First-principles data

HSE06+D3 predicts that AgCuAl2Te4 (I-4) has a net magnetic moment μ of 0.00 μB per atom.
r²SCAN predicts that a (2 1 0)-oriented surface of Tm3CdN (thulium cadmium nitride) (#221) has a workfunction of 2.98 eV.
r2SCAN+rVV10 predicts that AlGePo(0001) surface (#166) has an electron affinity χ from a semilocal functional of 3.85 eV and a VBM depth below vacuum (semi-local functional) of 4.13 eV.
evGW0 from r2SCAN predicts that Zn3TeS2 (Cc) has a minimum vertical QP gap in eigenvalue-only self-consistent GW with fixed W (evGW0) of 3.11 eV.
RPBE predicts that a (1 1 2)-oriented surface of Fe3Rh4Ge (iron rhodium germanide) (#123) has a H adsorption energy (RPBE) of -0.54 eV, a S adsorption energy (RPBE) of -1.878 eV and a RPBE adsorption energy difference E_ads(H) − E_ads(S) of 1.34 eV.
r²SCAN gives ScTcGe2 (scandium technetium germanide) (#71) an elongation of the crystal's equilibrium form of 1.1, an ECS flatness of 1.101, a surface area fraction of the dominant form on the equilibrium crystal shape of 16 %, a mean specific surface energy of the Wulff polyhedron of 1.66 J/m², an E_f of a 5 nm nanoparticle of -0.393 eV/atom and a sphericity of the equilibrium crystal shape of 0.96.
r2SCAN+rVV10 gives Hg8Zn3RuTe12 (mercury zinc ruthenium telluride) (#1) a shear modulus G of 12 GPa and an E of 32 GPa.
r2SCAN+rVV10 predicts that CdZn3Te4 (P-43m) has a K_0 of 49 GPa.
r²SCAN gives GdIr3B2 (gadolinium iridium boride) (#191) an E_f of -0.73 eV/atom.
HSE predicts that Sr2ThO4 (strontium thorium oxide) (#55) has a calculated minimum direct energy gap of 4.99 eV and a calculated band-gap energy (incl. SOC) of 4.71 eV.
HSE gives Ca16CN8F7 (#2) an E_f of -1.75 eV/atom.
r²SCAN gives the K-Pd-Hg compound K3PdHg2 (#62) a shear modulus G of 7 GPa and an E of 17 GPa.
r²SCAN gives Ag2Ga2TeS3 (C2) a K_0 of 59 GPa.
r²SCAN gives SrLaAlO4 (strontium lanthanum aluminate) (#107) a shear modulus G of 90 GPa and an E of 228 GPa.
r²SCAN predicts that a neutral O vacancy in Ba4Sn4O11 (Amm2) has a net magnetic moment of the vacancy supercell relative to the pristine supercell of 0.00 μ_B.
G0W0 with the Bethe-Salpeter equation (from r2SCAN) gives Mg2CdO3 (P-3m1) a lowest direct excitonic transition energy from G₀W₀ and the Bethe–Salpeter equation of 4.10 eV and a calculated exciton binding energy included in the optical gap of 0.39 eV.
r²SCAN predicts that the (110) surface of TiTaN2 (P4/mmm) has a ΔE_F* (r2SCAN) of -2.362 eV.
r²SCAN gives Ag2CdSnSeS3 (#7) (elements: metals) a minimum swap energy ΔE_swap over pairs of unlike atoms of 0.21 eV.
r²SCAN gives the Fe-Co-Ga compound FeCo5Ga2 (#123) a max. atomic moment of 3.05 μ_B, a saturation magnetization of 1.37 T, a spin polarization ratio at the Fermi energy (absolute value) of 9 % and an E(lowest non-FM order) − E(FM) of 96 meV per magnetic atom.
r²SCAN predicts that the Ta-Co compound Ta4Co5 (#139) has a net magnetic moment μ of 0.47 μB per atom.
RPBE predicts that a (1 0 0)-oriented surface of Lu2W3O12 (lutetium tungstate) (#60) has a H adsorption energy (RPBE) of 1.41 eV.
r²SCAN gives Ho3Pd8Sb4 (holmium palladium antimonide) (#225) (remark: 4f moments left out) a net magnetic moment μ of 0.00 μB per atom.
r²SCAN predicts that La4Zn3O9 (lanthanum zinc oxide) (#14) has a shear modulus G of 38 GPa and an E of 101 GPa.
r²SCAN gives the Tb-Nb-Sn compound TbNb6Sn6 (#191) a V/N of 21.4 Å3/atom. Experimentally, it has a volume of 21.12 Å³/atom (293 K, diffraction).